{"compound": "CoNi3Si4", "space_group": "R3", "method": "DFT (LDA)", "DOS at the Fermi level [states/eV per atom]": 0.247}
{"compound": "trigonal PbSiGe₂", "space_group": "P3m1", "system": "under an applied pressure of 6 GPa", "method": "PW91", "DOS at the Fermi level [states/eV per atom]": 0.212, "average Fermi velocity [10⁵ m/s]": 4.594}
{"compound": "RuAg2", "space_group": "Fm-3m", "system": "on the lattice of RuCu2", "method": "DFT-PBE", "DOS at the Fermi level [states/eV per atom]": 0.403, "spin polarization P close to the Fermi level [%]": -43.64, "largest local spin magnetic moment μ_spin [μB]": 1.468}
{"compound": "T′-Nd₂CuO₄", "space_group": "I4/mmm", "method": "DFT-PBE", "DOS at the Fermi level [states/eV per atom]": 1.624, "spin polarization P close to the Fermi level [%]": 94.98, "largest local spin magnetic moment μ_spin [μB]": 2.783, "measured": "ordered moment 1.3 μB (for Nd, roughly, at 0.4 K, by neutron scattering, on a single crystal)"}
{"compound": "C15 ZrZn₂", "space_group": "Fd3̄m", "method": "r2SCAN+SOC", "DOS at the Fermi level [states/eV per atom]": 1.530, "Hill shear modulus [GPa]": 59.59, "VRH-averaged elastic modulus E [GPa]": 152.2, "elastic constant C11 [GPa]": 194.1, "elastic constant C12 [GPa]": 73.39, "elastic constant C44 [GPa]": 59.09}
{"compound": "MoReTe4", "space_group": "P-6m2", "system": "at 2 GPa", "method": "rVV10", "DOS at the Fermi level [states/eV per atom]": 0.648, "spin polarization P close to the Fermi level [%]": 32.47, "largest local spin magnetic moment μ_spin [μB]": 0.446}
{"compound": "hexagonal SnWS₂Se₂", "space_group": "P6̄m2", "method": "r2SCAN+rVV10", "DOS at the Fermi level [states/eV per atom]": 0.288}
{"compound": "beta-Ti", "method": "DFT-PBEsol", "DOS at the Fermi level [states/eV per atom]": 2.043, "average Fermi velocity [10⁵ m/s]": 3.153}
{"compound": "monoclinic Ge₃Sn₃Si₂", "space_group": "Cm", "system": "under an applied pressure of 1.5 GPa", "method": "SCAN", "DOS at the Fermi level [states/eV per atom]": 0.020}
{"compound": "WVS2Te2", "space_group": "P3m1", "system": "+4.5% biaxial strain in the (0001) plane, other dimensions held", "method": "r2SCAN+rVV10", "DOS at the Fermi level [states/eV per atom]": 0.190, "spin polarization P close to the Fermi level [%]": 76.00, "largest local spin magnetic moment μ_spin [μB]": 1.112}
{"compound": "In4C2Ge", "space_group": "R3m", "system": "at 3 GPa", "method": "DFT-PBE", "remark": "doubtful", "DOS at the Fermi level [states/eV per atom]": 0.306}
{"compound": "SnGe", "space_group": "P63mc", "method": "revTPSS", "DOS at the Fermi level [states/eV per atom]": 0.021, "total energy with respect to the C2/m structure [meV per atom]": 18.77}
{"compound": "TaIrAl2", "space_group": "I-4m2", "system": "on the lattice of TaNiAl2", "method": "DFT-PBE", "DOS at the Fermi level [states/eV per atom]": 0.536, "average Fermi velocity [10⁵ m/s]": 3.633}
{"compound": "rock-salt HfN", "space_group": "Fm3̄m", "method": "DFT (LDA)", "DOS at the Fermi level [states/eV per atom]": 0.298, "average Fermi velocity [10⁵ m/s]": 11.22}
{"compound": "Cu", "space_group": "Fm-3m", "method": "DFT-PBE", "DOS at the Fermi level [states/eV per atom]": 0.294, "average Fermi velocity [10⁵ m/s]": 11.29}
{"compound": "1T-TiSSe", "method": "rVV10", "DOS at the Fermi level [states/eV per atom]": 0.209, "average Fermi velocity [10⁵ m/s]": 2.895}